Relaxed structures from a DFT study of interstitial Cl in Si2CN4 (Aea2)

They can include metastable forms and reference structures, such as a clean host or a free molecule. Learned potentials proposed many of the starting structures, and made any amorphous part.

A periodic cell (12 C, 1 Cl, 48 N and 24 Si atoms, charge -3), relaxed in r2SCAN with forces of up to 0.23 eV/Å left:
85
Lattice="10.9346 0 0 5.4673 -6.963 -7.2743 5.4673 6.963 -7.2743" pbc="T T T"
C 10.932 -0.019 -14.38
C 16.39 -0.018 -14.335
N 13.544 -1.167 -12.488
C 13.526 0.018 -12.245
N 13.476 1.205 -12.037
N 19.408 -1.204 -11.923
C 19.215 -0.014 -11.899
N 19.06 1.181 -11.849
N 15.74 -2.927 -11.366
Cl 14.448 -0.58 -9.761
Si 7.614 -4.118 -9.684
Si 13.225 -4.124 -9.669
Si 10.417 -2.884 -9.689
Si 11.501 2.771 -9.704
Si 14.248 4.066 -9.681
Si 8.791 4.181 -9.694
Si 15.935 -2.417 -9.619
Si 17.034 2.623 -9.632
N 10.8 -1.247 -9.478
C 10.966 -0.055 -9.501
N 11.126 1.141 -9.492
N 17.025 1.025 -9.275
N 17.001 -3.888 -9.017
N 8.91 -3.233 -8.961
N 17.116 -1.356 -8.982
N 10.298 3.738 -8.954
N 11.66 -3.825 -8.933
N 14.428 -3.229 -8.861
N 13.004 3.122 -8.928
N 7.532 3.359 -8.939
N 15.731 3.61 -8.94
C 17.463 -0.106 -8.742
C 7.696 -0.006 -7.596
Si 5.995 -4.147 -7.337
Si 8.657 -2.661 -7.325
Si 7.709 2.76 -7.315
Si 10.435 4.093 -7.276
Si 15.904 4.089 -7.298
Si 11.426 -4.14 -7.249
Si 14.198 -2.87 -7.226
N 8.299 -1.089 -7.159
Si 13.157 2.755 -7.243
N 16.163 5.762 -7.191
N 8.013 1.173 -7.12
N 10.84 5.741 -7.07
N 5.686 -5.802 -6.976
N 11.012 -5.776 -7.005
N 13.49 1.121 -6.953
C 13.652 -0.075 -6.92
N 13.792 -1.267 -6.777
N 7.491 -3.728 -6.559
N 12.961 -3.845 -6.496
N 15.71 -3.243 -6.492
N 10.223 -3.125 -6.529
N 6.217 3.241 -6.493
N 11.658 3.166 -6.495
N 8.96 3.699 -6.526
N 14.393 3.72 -6.517
Si 7.682 -4.116 -4.91
Si 8.741 4.245 -4.905
Si 13.135 -4.166 -4.815
Si 4.96 -2.832 -4.849
Si 10.428 -2.81 -4.837
Si 6.083 2.833 -4.844
Si 11.407 2.906 -4.792
Si 14.229 4.101 -4.847
N 5.349 -1.196 -4.628
C 5.562 -0.008 -4.642
C 10.886 0.052 -4.568
N 5.764 1.181 -4.589
N 10.82 -1.162 -4.526
N 10.971 1.261 -4.533
N 6.186 -3.783 -4.092
N 11.617 -3.848 -4.07
N 3.437 -3.172 -4.097
N 8.903 -3.192 -4.098
N 12.969 3.199 -4.098
N 7.571 3.261 -4.062
N 4.8 3.718 -4.092
N 3.207 -1.113 -2.195
C 2.853 0.04 -2.234
C 8.259 -0.042 -2.211
N 2.534 1.197 -2.229
N 8.067 1.152 -2.233
N 8.44 -1.239 -2.136

A periodic cell (24 C, 1 Cl, 96 N and 48 Si atoms, charge -3), relaxed in r2SCAN with forces of up to 0.10 eV/Å left:
169
Lattice="0 -13.9259 0 0 0 -14.5487 10.9346 -6.963 -7.2743" pbc="T T T"
N 10.791 -8.196 -21.573
N 10.265 -17.155 -21.078
Si 7.675 -18.078 -19.37
Si 10.424 -16.775 -19.408
Si 8.713 -9.8 -19.415
N 10.841 -15.149 -19.194
N 8.38 -8.159 -19.219
C 8.24 -6.963 -19.198
N 8.138 -5.762 -19.157
N 8.906 -17.087 -18.659
N 7.484 -10.737 -18.67
N 10.236 -10.155 -18.679
N 6.154 -17.769 -18.628
Si 8.759 -16.67 -16.983
Si 7.61 -11.046 -16.972
Si 10.358 -9.762 -17.003
Si 4.998 -9.377 -16.89
Si 6.077 -4.325 -16.91
C 10.929 -20.866 -16.76
N 8.576 -15.009 -16.826
C 8.314 -13.834 -16.806
N 10.781 -8.132 -16.828
N 8.097 -12.655 -16.744
N 6.048 -5.917 -16.537
N 6.064 -10.842 -16.303
N 8.861 -10.092 -16.265
N 7.514 -17.512 -16.226
N 10.277 -17.059 -16.224
N 6.124 -8.288 -16.234
N 4.768 -3.33 -16.236
N 3.508 -10.184 -16.144
C 6.474 -7.042 -15.992
C 7.64 -6.941 -14.836
Si 7.681 -18.106 -14.604
Si 4.939 -16.797 -14.589
Si 0.562 -11.138 -14.568
Si 5.99 -11.124 -14.623
Si 8.592 -9.59 -14.608
Si 2.2 -4.216 -14.58
Si 10.39 -16.687 -14.542
Si 3.287 -9.822 -14.51
N 5.209 -15.135 -14.411
C 5.442 -13.95 -14.365
N 0.156 -12.768 -14.353
N 8.184 -8.039 -14.367
N 8.019 -5.765 -14.392
C 0.007 -0.037 -14.354
N 10.703 -15.031 -14.308
C 10.871 -13.836 -14.328
N 5.665 -12.769 -14.254
N 2.502 -5.852 -14.307
C 2.704 -7.042 -14.242
N 2.869 -8.226 -14.059
N 6.179 -17.658 -13.788
N 8.895 -17.09 -13.8
N 2.057 -10.821 -13.782
N 7.502 -10.747 -13.844
N 4.787 -10.203 -13.769
N 10.174 -10.008 -13.842
N 0.687 -3.828 -13.816
N 3.422 -3.257 -13.815
Si 7.676 -11.107 -12.187
Si 10.349 -9.679 -12.167
Si 6.026 -4.175 -12.156
Si 8.734 -16.755 -12.134
Si 2.21 -11.151 -12.108
Si 4.96 -9.819 -12.125
Si 0.521 -4.162 -12.135
Si 3.275 -2.881 -12.148
N 2.924 -15.166 -11.902
C 2.742 -13.974 -11.888
C 8.209 -13.931 -11.899
N 8.078 -12.732 -11.893
C 0.025 -6.988 -11.916
C 5.496 -7 -11.897
N 0.147 -5.789 -11.859
N 5.64 -5.802 -11.883
N 8.338 -15.13 -11.832
N 2.558 -12.784 -11.813
N 5.329 -8.193 -11.823
N 10.694 -8.058 -11.809
N 7.521 -17.725 -11.365
N 10.254 -17.08 -11.361
N 0.697 -10.773 -11.363
N 6.173 -10.791 -11.377
N 3.436 -10.182 -11.37
N 8.868 -10.132 -11.387
N 2.038 -3.812 -11.378
N 4.779 -3.242 -11.379
Si 7.68 -18.094 -9.699
Si 4.939 -16.797 -9.714
Si 10.428 -16.744 -9.686
Si 0.535 -11.094 -9.675
Si 6.017 -11.15 -9.713
Si 3.29 -9.795 -9.705
Si 8.718 -9.812 -9.708
Si 2.171 -4.143 -9.691
N 5.304 -15.164 -9.467
C 5.479 -13.972 -9.485
C 10.918 -13.92 -9.507
N 2.95 -8.153 -9.461
C 2.73 -6.967 -9.464
C 8.184 -6.997 -9.454
N 10.72 -15.105 -9.384
N 5.652 -12.78 -9.442
N 0.175 -12.714 -9.386
N 8.327 -8.193 -9.4
N 2.509 -5.782 -9.414
N 8.036 -5.8 -9.434
N 4.801 -10.182 -8.966
N 10.236 -10.16 -8.964
N 0.662 -3.74 -8.97
N 3.425 -3.205 -8.954
N 6.165 -17.735 -8.939
N 8.912 -17.15 -8.938
N 7.519 -10.797 -8.943
N 2.063 -10.734 -8.947
Si 8.748 -16.791 -7.265
Si 2.207 -11.075 -7.264
Si 7.661 -11.142 -7.258
Si 4.959 -9.823 -7.288
Si 10.406 -9.822 -7.288
Si 5.998 -4.162 -7.256
Si 0.45 -4.035 -7.284
Si 3.282 -2.792 -7.285
N 3.027 -15.067 -7.074
C 2.739 -13.896 -7.069
N 5.345 -8.184 -7.103
C 5.482 -6.988 -7.074
N 8.388 -15.158 -7.007
C 8.209 -13.966 -7.032
N 8.03 -12.775 -7.001
N 2.455 -12.728 -7.015
N 5.625 -5.791 -7.008
N 0.096 -5.676 -7.02
N 1.988 -3.657 -6.562
N 7.514 -17.727 -6.511
N 6.165 -10.76 -6.507
N 0.719 -10.638 -6.511
N 3.489 -10.225 -6.521
N 8.894 -10.179 -6.54
N 4.783 -3.188 -6.511
N 2.67 -8.066 -5.3
C 2.588 -6.891 -5.017
Si 3.279 -9.612 -4.894
Si 2.168 -4.064 -4.902
Si 4.967 -16.747 -4.816
Si 0.585 -11.019 -4.837
Si 5.919 -11.012 -4.793
N 2.467 -5.71 -4.805
N 5.354 -15.089 -4.597
C 5.411 -13.873 -4.603
C 0.009 -13.841 -4.609
N 0.29 -12.668 -4.596
N 5.465 -12.663 -4.57
N 2.086 -10.589 -4.081
N 4.801 -9.875 -4.096
N 0.665 -3.68 -4.138
N 3.417 -3.157 -4.119
Cl 3.443 -7.562 -2.535
Si 0.523 -4.125 -2.483
Si 2.3 -11.047 -2.425
Si 3.292 -2.852 -2.425
N 2.578 -12.736 -2.294
N 0.136 -5.763 -2.299
N 2.969 -15.122 -2.153
C 2.78 -13.926 -2.245
N 0.736 -10.737 -1.681
N 2.025 -3.792 -1.697

A periodic cell (12 C, 1 Cl, 48 N and 24 Si atoms, charge -3), relaxed in r2SCAN with forces of up to 0.51 eV/Å left:
85
Lattice="10.9346 0 0 5.4673 -6.963 -7.2743 5.4673 6.963 -7.2743" pbc="T T T"
C 16.369 -0.02 -14.117
C 10.278 0.01 -13.648
C 19.958 0.068 -12.538
N 19.513 1.254 -12.21
N 19.475 -1.056 -12.056
N 13.775 -1.232 -11.774
C 13.61 -0.035 -11.806
N 13.452 1.161 -11.754
Si 7.638 -4.159 -9.681
Si 13.117 -4.182 -9.665
Si 10.381 -2.838 -9.657
Si 16.954 2.761 -9.681
Si 11.428 2.885 -9.677
Si 14.248 4.146 -9.685
Si 8.696 4.166 -9.677
Si 15.867 -2.894 -9.643
C 10.921 0.015 -9.452
N 11.099 1.212 -9.471
N 16.32 -1.274 -9.417
N 10.767 -1.187 -9.369
C 16.445 -0.073 -9.442
N 16.564 1.127 -9.399
N 14.305 -3.135 -8.956
N 17.042 -3.914 -8.896
N 11.592 -3.839 -8.907
N 8.858 -3.201 -8.901
N 7.539 3.098 -8.938
N 12.954 3.257 -8.935
N 15.739 3.738 -8.921
N 10.194 3.787 -8.871
Si 14.178 -2.83 -7.268
Si 7.649 2.8 -7.25
Si 13.105 2.82 -7.269
Si 5.892 -4.371 -7.187
Si 11.454 -4.199 -7.223
Si 8.671 -2.886 -7.22
Si 10.366 4.184 -7.2
Si 15.844 4.224 -7.225
C 13.587 -0.02 -7.098
N 13.317 1.152 -7.14
N 13.828 -1.194 -7.015
C 8.142 -0.049 -6.989
N 7.994 1.15 -6.975
N 8.298 -1.246 -6.945
N 16.05 5.803 -6.864
N 11.135 -5.797 -6.765
N 5.445 -5.853 -6.701
N 10.628 5.77 -6.667
N 15.68 -3.207 -6.561
N 7.465 -3.881 -6.494
N 12.936 -3.731 -6.511
N 10.211 -3.226 -6.504
N 11.598 3.191 -6.502
N 6.176 3.26 -6.514
N 14.362 3.639 -6.497
N 8.867 3.735 -6.468
N 5.316 -1.164 -5.038
Si 13.285 -4.269 -4.88
Si 4.914 -2.792 -4.902
C 5.428 0.023 -4.888
N 5.523 1.224 -4.873
Si 5.955 2.837 -4.861
Si 14.223 4.271 -4.878
Si 7.643 -4.166 -4.811
Si 10.466 -2.894 -4.832
Si 11.487 2.828 -4.823
Si 8.702 4.103 -4.798
N 10.872 -1.244 -4.636
C 11.022 -0.043 -4.632
N 11.176 1.157 -4.596
N 11.685 -3.892 -4.096
N 6.148 -3.696 -4.07
N 8.924 -3.224 -4.086
N 3.423 -3.108 -4.078
N 7.474 3.129 -4.071
N 12.966 3.285 -4.062
N 10.215 3.713 -4.053
N 4.764 3.767 -4.047
N 8.646 -1.144 -2.219
Cl 5.593 -0.247 -2.2
C 2.612 -0.039 -2.182
C 8.403 0.04 -2.187
N 2.541 1.163 -2.229
N 2.609 -1.247 -2.097
N 8.275 1.242 -2.122

A periodic cell (12 C, 1 Cl, 48 N and 24 Si atoms, charge -2, net moment 1 μB), relaxed in HSE06 with forces of up to 0.14 eV/Å left:
85
Lattice="10.9346 0 0 5.4673 -6.963 -7.2743 5.4673 6.963 -7.2743" pbc="T T T"
C 16.443 -0.08 -14.376
C 21.622 0.05 -14.335
N 19.196 -1.253 -11.895
C 19.08 -0.06 -11.896
N 18.954 1.134 -11.842
N 13.459 1.258 -11.446
C 13.765 0.084 -11.263
N 14.082 -1.063 -11.054
Si 13.155 -4.055 -9.761
Si 7.646 -4.182 -9.683
Si 10.387 -2.809 -9.688
Si 15.884 -2.775 -9.706
Si 11.485 2.838 -9.725
Si 16.917 2.821 -9.689
Si 8.736 4.121 -9.72
Si 14.199 4.195 -9.728
C 10.911 0.02 -9.482
N 11.103 1.203 -9.456
N 10.688 -1.16 -9.445
C 16.442 -0.001 -9.401
N 16.504 1.199 -9.434
N 16.409 -1.198 -9.297
N 11.641 -3.746 -8.955
N 7.508 3.175 -8.958
N 12.982 3.236 -8.952
N 10.248 3.77 -8.97
N 15.71 3.826 -8.962
N 17.084 -3.789 -8.935
N 8.883 -3.223 -8.939
N 14.387 -3.185 -8.925
Si 5.976 -4.16 -7.263
Si 11.475 -4.207 -7.301
Si 8.717 -2.881 -7.253
Si 14.197 -2.85 -7.263
Si 7.685 2.802 -7.269
Si 13.144 2.786 -7.298
Si 10.406 4.063 -7.273
Si 15.836 4.191 -7.276
N 13.514 1.135 -7.162
N 11.12 -5.845 -7.113
C 8.101 -0.069 -7.058
C 13.632 -0.054 -7.089
N 7.819 1.095 -7.099
N 15.796 5.865 -7.062
N 5.394 -5.724 -7.034
N 8.371 -1.242 -6.973
N 13.736 -1.244 -6.968
N 10.869 5.692 -7.045
Cl 7.805 6.239 -6.6
N 7.512 -3.877 -6.506
N 12.988 -3.85 -6.528
N 10.248 -3.257 -6.53
N 15.733 -3.116 -6.527
N 11.654 3.121 -6.524
N 6.171 3.275 -6.541
N 8.991 3.55 -6.492
N 14.368 3.68 -6.505
Si 4.937 -2.767 -4.853
Si 10.42 -2.84 -4.867
Si 6.039 2.911 -4.86
Si 14.166 4.084 -4.851
Si 8.751 4.451 -4.887
Si 7.684 -4.206 -4.798
Si 13.143 -4.193 -4.849
Si 11.418 2.814 -4.84
N 10.86 -1.217 -4.66
C 10.936 -0.018 -4.651
N 5.229 -1.11 -4.608
C 5.481 0.067 -4.643
N 5.731 1.241 -4.632
N 11.017 1.176 -4.596
N 11.628 -3.815 -4.1
N 6.165 -3.709 -4.108
N 3.44 -3.236 -4.119
N 8.898 -3.138 -4.128
N 12.964 3.112 -4.093
N 7.51 3.373 -4.121
N 4.754 3.791 -4.091
N 10.266 3.825 -4.091
N 2.927 -1.195 -2.396
C 2.726 -0.025 -2.266
C 8.191 0.06 -2.296
N 8.034 1.248 -2.309
N 8.34 -1.133 -2.25
N 2.537 1.156 -2.158

A periodic cell (12 C, 1 Cl, 48 N and 24 Si atoms, charge -3), relaxed in HSE06 with forces of up to 0.15 eV/Å left:
85
Lattice="10.9346 0 0 5.4673 -6.963 -7.2743 5.4673 6.963 -7.2743" pbc="T T T"
C 11.032 -0.038 -14.31
C 16.386 0.055 -14.298
N 19.508 -1.143 -11.978
C 19.246 0.021 -11.978
C 13.746 0.003 -11.856
N 19.002 1.188 -11.929
N 13.896 -1.193 -11.847
N 13.594 1.198 -11.814
Si 7.697 -4.271 -9.764
Si 8.642 4.278 -9.757
Si 13.184 -4.229 -9.655
Si 15.928 -2.875 -9.712
Si 10.427 -2.821 -9.69
Si 16.971 2.799 -9.711
Si 11.46 2.896 -9.686
Si 14.241 4.259 -9.669
N 16.279 -1.216 -9.551
N 10.703 -1.141 -9.454
C 10.897 0.047 -9.476
C 16.455 -0.031 -9.492
N 11.081 1.236 -9.462
N 16.629 1.152 -9.389
N 14.408 -3.191 -8.954
N 7.545 3.168 -8.955
N 12.995 3.225 -8.96
N 10.226 3.888 -8.966
N 17.159 -3.773 -8.921
N 11.681 -3.715 -8.927
N 8.952 -3.311 -8.943
N 15.744 3.736 -8.94
Si 6.078 -4.172 -7.266
Si 11.483 -4.082 -7.254
Si 8.787 -2.843 -7.29
Si 14.26 -2.831 -7.284
Si 7.728 2.809 -7.298
Si 13.159 2.838 -7.294
Si 15.929 4.113 -7.285
Si 10.433 4.178 -7.271
N 8.284 -1.217 -7.248
C 8.222 -0.021 -7.198
N 13.96 -1.174 -7.053
C 13.732 0.004 -7.094
N 8.141 1.174 -7.138
N 13.523 1.184 -7.116
N 5.715 -5.81 -6.989
N 11.045 -5.714 -6.997
N 5.425 5.733 -7.003
N 10.778 5.823 -6.972
N 7.585 -3.797 -6.49
N 13.013 -3.743 -6.518
N 15.771 -3.216 -6.528
N 10.309 -3.06 -6.493
N 6.213 3.139 -6.521
N 11.651 3.179 -6.527
N 14.421 3.742 -6.523
N 8.921 3.784 -6.512
Si 13.166 -4.14 -4.85
Si 4.975 -2.838 -4.854
Si 14.268 4.16 -4.861
Si 7.785 -4.097 -4.802
Si 10.559 -2.635 -4.773
Si 11.553 2.698 -4.823
Si 6.031 2.798 -4.839
Si 8.773 4.1 -4.822
N 5.259 -1.18 -4.636
C 5.388 0.011 -4.639
N 5.481 1.209 -4.62
N 11.417 1.097 -4.52
N 11.224 -1.21 -4.356
Cl 8.364 0.041 -4.284
N 11.636 -3.892 -4.124
N 6.235 -3.742 -4.09
N 3.498 -3.256 -4.106
N 8.982 -3.095 -4.076
N 7.536 3.152 -4.072
N 13.012 3.333 -4.098
N 10.279 3.684 -4.098
N 4.846 3.81 -4.101
C 11.751 -0.06 -4.022
C 12.948 -0.065 -2.896
N 2.485 -1.225 -2.539
C 8.255 0.013 -2.414
N 2.447 1.068 -2.406
N 8.451 -1.14 -1.908
N 8 1.161 -1.918

A periodic cell (12 C, 1 Cl, 48 N and 24 Si atoms, charge -2, net moment 1 μB), relaxed in DD-RSH-CAM with forces of up to 0.14 eV/Å left:
85
Lattice="10.9346 0 0 5.4673 -6.963 -7.2743 5.4673 6.963 -7.2743" pbc="T T T"
C 16.48 -0.06 -14.361
C 21.701 0.02 -14.342
N 19.298 -1.204 -11.904
C 19.101 -0.03 -11.924
N 18.898 1.144 -11.895
N 13.456 1.245 -11.482
C 13.685 0.056 -11.334
N 13.914 -1.095 -11.103
Si 7.653 -4.165 -9.692
Si 13.137 -4.116 -9.704
Si 10.39 -2.819 -9.672
Si 15.874 -2.807 -9.684
Si 11.463 2.829 -9.697
Si 16.926 2.82 -9.686
Si 8.728 4.144 -9.717
Si 14.194 4.16 -9.7
N 10.679 -1.163 -9.451
C 10.895 0.011 -9.481
N 11.081 1.189 -9.455
N 16.571 1.179 -9.477
N 16.323 -1.192 -9.358
C 16.434 -0.007 -9.446
N 10.232 3.781 -8.952
N 11.632 -3.751 -8.919
N 17.1 -3.781 -8.918
N 8.891 -3.236 -8.915
N 14.381 -3.226 -8.909
N 7.5 3.206 -8.942
N 12.966 3.219 -8.929
N 15.698 3.772 -8.931
Si 5.976 -4.18 -7.253
Si 11.463 -4.19 -7.265
Si 14.203 -2.839 -7.258
Si 7.69 2.809 -7.264
Si 13.132 2.8 -7.27
Si 10.401 4.106 -7.261
Si 15.854 4.157 -7.256
Si 8.704 -2.875 -7.239
N 5.408 -5.753 -7.055
N 11.17 -5.835 -7.069
C 8.113 -0.057 -7.08
C 13.65 -0.028 -7.091
N 7.841 1.102 -7.116
N 13.473 1.149 -7.105
N 10.937 5.715 -7.068
N 15.94 5.825 -7.052
N 8.373 -1.225 -7.01
N 13.821 -1.205 -7.032
Cl 8.008 6.524 -6.838
N 7.489 -3.84 -6.479
N 12.969 -3.79 -6.506
N 10.228 -3.248 -6.501
N 15.716 -3.168 -6.507
N 6.179 3.246 -6.51
N 11.646 3.162 -6.51
N 8.979 3.582 -6.498
N 14.37 3.7 -6.492
Si 7.675 -4.21 -4.783
Si 13.132 -4.17 -4.842
Si 4.938 -2.804 -4.843
Si 10.398 -2.818 -4.844
Si 11.426 2.842 -4.835
Si 6.024 2.861 -4.836
Si 14.188 4.116 -4.838
Si 8.699 4.358 -4.83
N 10.761 -1.175 -4.664
N 5.248 -1.146 -4.65
C 5.459 0.029 -4.665
C 10.927 0.007 -4.659
N 5.669 1.203 -4.644
N 11.095 1.184 -4.617
N 11.632 -3.761 -4.082
N 6.164 -3.721 -4.075
N 3.448 -3.264 -4.099
N 8.895 -3.163 -4.095
N 7.501 3.247 -4.072
N 12.947 3.208 -4.079
N 4.757 3.762 -4.067
N 10.234 3.799 -4.069
N 2.911 -1.178 -2.508
C 2.722 -0.013 -2.359
N 2.544 1.164 -2.312
N 8.375 -1.162 -2.221
C 8.184 0.016 -2.229
N 7.987 1.191 -2.205

A periodic cell (12 C, 1 Cl, 48 N and 24 Si atoms, charge -3), relaxed in DD-RSH-CAM with forces of up to 0.11 eV/Å left:
85
Lattice="10.9346 0 0 5.4673 -6.963 -7.2743 5.4673 6.963 -7.2743" pbc="T T T"
C 11.022 -0.023 -14.331
C 16.397 0.043 -14.315
N 19.51 -1.144 -11.98
C 19.242 0.012 -11.986
N 18.986 1.17 -11.951
N 13.918 -1.181 -11.873
C 13.747 0.004 -11.882
N 13.572 1.189 -11.849
Si 7.693 -4.266 -9.751
Si 8.641 4.278 -9.757
Si 15.924 -2.867 -9.698
Si 10.431 -2.829 -9.678
Si 16.968 2.802 -9.696
Si 11.465 2.884 -9.679
Si 14.237 4.256 -9.662
Si 13.184 -4.229 -9.65
N 16.246 -1.201 -9.546
N 10.703 -1.143 -9.478
C 10.905 0.036 -9.497
C 16.446 -0.027 -9.501
N 11.103 1.216 -9.487
N 16.642 1.147 -9.417
N 10.22 3.857 -8.952
N 17.161 -3.751 -8.908
N 11.685 -3.716 -8.91
N 8.954 -3.307 -8.928
N 14.413 -3.205 -8.936
N 7.532 3.192 -8.938
N 12.989 3.23 -8.94
N 15.734 3.728 -8.922
Si 6.076 -4.16 -7.259
Si 8.793 -2.837 -7.277
Si 14.257 -2.83 -7.273
Si 7.721 2.818 -7.289
Si 13.159 2.831 -7.281
Si 15.923 4.127 -7.274
Si 10.433 4.169 -7.263
Si 11.488 -4.095 -7.242
N 8.348 -1.197 -7.231
C 8.228 -0.012 -7.195
N 13.963 -1.169 -7.069
C 13.728 0.001 -7.104
N 8.089 1.171 -7.149
N 13.512 1.172 -7.123
N 5.735 -5.806 -7.013
N 11.082 -5.736 -7.01
N 5.384 5.76 -7.027
N 10.762 5.822 -7
N 7.575 -3.767 -6.475
N 13.01 -3.737 -6.503
N 15.762 -3.224 -6.51
N 10.304 -3.092 -6.474
N 6.218 3.175 -6.504
N 11.658 3.184 -6.508
N 14.422 3.733 -6.508
N 8.93 3.764 -6.498
Si 13.171 -4.151 -4.841
Si 7.781 -4.097 -4.796
Si 4.975 -2.833 -4.841
Si 10.568 -2.642 -4.76
Si 11.549 2.697 -4.808
Si 6.031 2.805 -4.832
Si 8.776 4.104 -4.816
Si 14.26 4.155 -4.848
N 5.245 -1.169 -4.655
C 5.4 0.012 -4.661
N 5.526 1.199 -4.652
N 11.422 1.098 -4.519
N 11.216 -1.204 -4.368
Cl 8.377 0.041 -4.293
N 11.657 -3.873 -4.099
N 6.239 -3.728 -4.075
N 3.504 -3.274 -4.096
N 8.992 -3.118 -4.061
N 7.53 3.175 -4.06
N 13.006 3.333 -4.084
N 10.272 3.683 -4.079
N 4.83 3.786 -4.082
C 11.748 -0.061 -4.034
C 12.951 -0.066 -2.909
N 2.516 -1.214 -2.569
C 8.256 0.012 -2.45
N 2.41 1.075 -2.418
N 7.996 1.155 -1.953
N 8.445 -1.137 -1.941

A periodic cell (12 C, 1 Cl, 48 N and 24 Si atoms, charge -2, atomic moments summing to 0.5 μB), relaxed in r2SCAN with forces of up to 0.21 eV/Å left:
85
Lattice="10.9346 0 0 5.4673 -6.963 -7.2743 5.4673 6.963 -7.2743" pbc="T T T"
C 16.49 -0.059 -14.352
C 21.671 0.031 -14.333
Cl 13.471 -0.428 -14.068
N 19.261 -1.227 -11.878
C 19.089 -0.036 -11.903
N 18.909 1.154 -11.859
N 13.508 1.261 -11.402
C 13.705 0.052 -11.279
N 13.916 -1.131 -11.079
Si 7.652 -4.166 -9.708
Si 13.138 -4.111 -9.725
Si 10.384 -2.816 -9.69
Si 15.877 -2.799 -9.706
Si 11.466 2.83 -9.716
Si 16.933 2.823 -9.699
Si 8.734 4.136 -9.734
Si 14.192 4.156 -9.718
C 10.89 0.016 -9.455
N 10.699 -1.176 -9.415
C 16.436 -0.005 -9.416
N 11.042 1.213 -9.416
N 16.545 1.198 -9.44
N 16.359 -1.206 -9.315
N 11.62 -3.765 -8.951
N 7.518 3.185 -8.958
N 10.246 3.808 -8.974
N 15.712 3.798 -8.961
N 17.086 -3.806 -8.949
N 8.875 -3.211 -8.941
N 14.379 -3.213 -8.934
N 12.974 3.198 -8.949
Si 5.981 -4.178 -7.274
Si 11.472 -4.186 -7.289
Si 8.707 -2.879 -7.254
Si 14.209 -2.846 -7.277
Si 7.686 2.823 -7.268
Si 13.131 2.796 -7.286
Si 10.406 4.113 -7.277
Si 15.844 4.162 -7.279
N 11.145 -5.819 -7.053
C 13.644 -0.037 -7.083
N 7.865 1.128 -7.072
N 13.505 1.158 -7.093
N 5.345 -5.725 -7.039
N 8.338 -1.242 -6.966
N 13.775 -1.233 -7.009
C 8.108 -0.054 -7.044
N 10.989 5.698 -7.047
N 15.929 5.821 -7.034
N 7.509 -3.88 -6.51
N 12.99 -3.824 -6.531
N 10.247 -3.226 -6.532
N 15.741 -3.13 -6.54
N 11.628 3.125 -6.539
N 6.162 3.241 -6.532
N 8.96 3.643 -6.513
N 14.358 3.713 -6.511
Si 13.134 -4.172 -4.857
Si 4.945 -2.809 -4.863
Si 10.399 -2.826 -4.864
Si 11.425 2.835 -4.852
Si 6.032 2.866 -4.852
Si 14.187 4.109 -4.851
Si 7.685 -4.226 -4.8
Si 8.707 4.372 -4.839
N 5.279 -1.165 -4.607
N 10.791 -1.197 -4.637
C 5.468 0.028 -4.643
C 10.912 0.005 -4.634
N 5.653 1.221 -4.62
N 11.035 1.202 -4.573
N 6.158 -3.755 -4.106
N 11.625 -3.782 -4.104
N 3.446 -3.252 -4.122
N 8.886 -3.143 -4.122
N 7.521 3.239 -4.103
N 12.96 3.173 -4.106
N 4.77 3.782 -4.093
N 10.255 3.835 -4.103
N 2.874 -1.199 -2.49
C 2.725 -0.015 -2.347
N 2.587 1.179 -2.283
N 8.341 -1.182 -2.204
C 8.174 0.014 -2.226
N 8 1.206 -2.194

A periodic cell (12 C, 48 N and 24 Si atoms), relaxed in DD-RSH-CAM:
84
Lattice="10.9346 0 0 5.4673 -6.963 -7.2743 5.4673 6.963 -7.2743" pbc="T T T"
C 10.931 -0.003 -14.331
C 16.399 -0.011 -14.34
N 13.858 -1.177 -11.899
N 19.324 -1.182 -11.89
C 13.666 0 -11.917
C 19.128 -0.007 -11.909
N 13.474 1.176 -11.895
N 18.93 1.169 -11.886
Si 7.668 -4.153 -9.682
Si 13.136 -4.144 -9.68
Si 10.4 -2.821 -9.681
Si 15.873 -2.82 -9.679
Si 11.462 2.815 -9.685
Si 16.924 2.815 -9.685
Si 8.724 4.137 -9.683
Si 14.196 4.147 -9.684
N 10.736 -1.179 -9.47
C 10.935 -0.004 -9.49
C 16.395 -0.003 -9.488
N 11.134 1.171 -9.471
N 16.561 1.177 -9.488
N 16.227 -1.184 -9.446
N 11.631 -3.762 -8.925
N 17.099 -3.772 -8.924
N 8.895 -3.206 -8.924
N 14.366 -3.198 -8.924
N 7.493 3.195 -8.925
N 12.963 3.207 -8.927
N 10.226 3.749 -8.924
N 15.698 3.759 -8.924
Si 11.463 -4.156 -7.26
Si 5.994 -4.15 -7.257
Si 8.733 -2.823 -7.256
Si 14.193 -2.821 -7.256
Si 7.66 2.81 -7.259
Si 13.133 2.814 -7.261
Si 10.399 4.135 -7.259
Si 15.866 4.143 -7.257
N 11.127 -5.799 -7.05
C 8.199 -0.008 -7.062
C 13.663 -0.005 -7.062
N 7.977 1.163 -7.061
N 13.477 1.172 -7.057
N 5.658 -5.791 -7.031
N 8.421 -1.179 -7.022
N 13.848 -1.182 -7.026
N 10.735 5.776 -7.042
N 16.203 5.784 -7.041
N 7.497 -3.76 -6.502
N 12.967 -3.772 -6.501
N 10.233 -3.218 -6.5
N 15.697 -3.208 -6.5
N 6.162 3.204 -6.496
N 11.631 3.197 -6.499
N 8.897 3.744 -6.499
N 14.363 3.754 -6.499
Si 13.133 -4.152 -4.833
Si 7.669 -4.145 -4.835
Si 4.932 -2.821 -4.833
Si 10.404 -2.821 -4.837
Si 5.994 2.814 -4.83
Si 11.46 2.813 -4.831
Si 8.729 4.143 -4.833
Si 14.194 4.14 -4.833
N 5.261 -1.177 -4.616
N 10.75 -1.181 -4.63
C 5.464 -0.003 -4.635
C 10.931 -0.003 -4.639
N 5.666 1.172 -4.612
N 11.111 1.175 -4.607
N 6.166 -3.76 -4.076
N 11.634 -3.758 -4.075
N 3.429 -3.208 -4.075
N 8.901 -3.204 -4.076
N 7.498 3.204 -4.073
N 12.965 3.196 -4.074
N 4.76 3.751 -4.072
N 10.233 3.763 -4.074
N 2.918 -1.185 -2.191
N 8.393 -1.174 -2.196
C 2.731 -0.008 -2.213
C 8.2 0.002 -2.214
N 2.545 1.169 -2.194
N 8.008 1.178 -2.191
